First-principles data

* trigonal Mn₂GeBr₆ (#162): vdW-DF-C09 magnetic moment per atom 1.1 μ_B/atom
* cubic CuAlF₄ (#215): DFT (LDA) lowest zone-centre optic mode frequency (negative when imaginary) 67.10 cm^-1
* CoCrS₂Br₂, two-dimensional structure, +2% uniaxial strain along the shortest lattice vector, other dimensions fixed: DFT (LDA) magnetic moment per atom 0.5 μ_B/atom
* tetragonal K₂CaCl₄ (#139): hybrid DFT (HSE06) calculated direct band gap 6.185 eV
* tetragonal MoMnAs (#129): PBEsol+DMFT (remark: not the ground state) max. long-lived d moment (PM state) 2.856 μB, max. instantaneous d moment 3.194 μB
* Ge3Si3N8 (C2): PET-MAD-S 1.6+D3(BJ) (machine-learned potential) average volume per atom 10 Å³ per atom
* hexagonal ZrNi₇ (#187): EAM (force field) bulk modulus 159 GPa
* ZrFeH (Pmma): PBEsol+SOC magnetic moment per atom 0.3 μ_B/atom
* monoclinic ordered HgS₀.₆Se₀.₄ (#8), +2.4% uniaxial deformation along [010]: mBJ calculated direct band gap 0.337 eV
* monoclinic Ag₂ZnSiS₂Te₂ (#5): DFT (r2SCAN) formation energy -0.4 eV per atom
* tetragonal FeNiCu₂ (#119): DFT (LDA) bulk modulus 211 GPa
* tetragonal K₂Ba₂SbBi (#99): CAM-B3LYP average volume per atom 52 Å³ per atom
* monoclinic MnCoPd₂Ni₂ (#10): DFT (LDA) mean density of states in a window of roughly ±0.2 eV centred on EF 1.341 states/eV per atom, spin polarisation of the electronic states near the Fermi level -15.50 %, largest atomic spin magnetic moment 2.921 μB
* rhombohedral BaNiS₂O₈ (#148): PBE0 largest atomic spin magnetic moment 1.782 μB, optical transition energy (median) 16.56 eV
* fct FePt, under 8 GPa: OFR2 magnetic moment per atom 1.6 μ_B/atom [experiment: FePt (P4/mmm) at ambient pressure: net moment 1.7 μB/atom]
* trigonal Na₂MnF₆ (#162), (101̄0)-layered antiferromagnetic order: r2SCAN+rVV10 largest atomic spin magnetic moment 2.571 μB, energy referenced to the solution from a ferromagnetic initial guess -0.15 meV per Mn atom
* Nb (Im-3m): TM power reflection coefficient at 589 nm 54.74 %, refractive index at a wavelength of 589 nm 3.167, extinction coefficient at 589 nm 3.260, refractive index at a wavelength of 193 nm 0.737, extinction coefficient at 193 nm 2.811 [experiment: refractive index 2.89 (at 506 nm)]
* rhombohedral Sc₄RhLi₂Ga (#166): vdW-DF3-opt2 calculated bandgap 0.0 eV
* rhombohedral La₃Cu₇Pd₂ (#166): DFT (LDA) (remark: doubtful: it includes the strain energy of another functional's geometry) formation energy -0.2 eV per atom
* orthorhombic ordered Hg₀.₅Zn₀.₅Se (#46): hybrid DFT (HSE06) crystal density 6.715 g cm⁻³, mean nearest-neighbour (NN) spacing 2.523 Å, lattice parameter a 8.402 Å, cell parameter along the b axis 8.417 Å, unit-cell parameter c 11.86 Å
* Sc5In3 (C2/m): MACE-MPA-0 (machine-learned potential) (remark: doubtful) θD from elastic constants 302.8 K
* AgPS3 (Immm): hybrid DFT (HSE06) average volume per atom 27 Å³ per atom [experiment: AgPS3 (C2/m): volume 21.13 Å³/atom (diffraction)]
* Au3PSSe3 (Cm): hybrid DFT (HSE06) (remark: doubtful: it relaxed to a cell whose proportions differ from the given one's by over 8%) calculated direct band gap 1.520 eV, hole effective mass (harmonic mean over directions) 0.561 m0
* trigonal Ge₃S₂Te₄ (#156), under 1 GPa: r2SCAN+rVV10 change in cell volume -3.421 %
* monoclinic Ti₃Nb₂Cr₂ (#12): DFT-PBEsol mean density of states in a window of roughly ±0.2 eV centred on EF 1.330 states/eV per atom, Hill-averaged shear modulus GH 25.21 GPa, E_Hill 71.93 GPa, ν (Hill average) 0.427, polycrystalline longitudinal sound velocity 5.379 km/s, S-wave velocity of the polycrystalline material 1.923 km/s
* Fe3SnTe2 (P63/mmc): rVV10 average volume per atom 22 Å³ per atom
* triclinic C₃I₆ (#2): SOGGA calculated bandgap 0.8 eV
* NaLuTe2 (P-6m2): TPSS (remark: doubtful: it includes the strain energy of another functional's geometry) formation energy -1.1 eV per atom
* orthorhombic VAu₂ (#63), +1.2% biaxial strain parallel to (010): DFT-PBEsol average volume per atom 16 Å³ per atom [experiment: unstrained VAu2 (Cmcm): volume 15.93 Å³/atom (diffraction)]
* rhombohedral Ba₃ZnO₄ (#167): SG4 average volume per atom 18 Å³ per atom
* FeCoPd4Ni5 (Cm): DFT-PBEsol minimum first-shell distance around Co 2.445 Å, largest Co–ligand distance in the first coordination shell 2.610 Å
* trigonal RhCu₂Al₃ (#164): DFT-PBEsol bulk modulus 160 GPa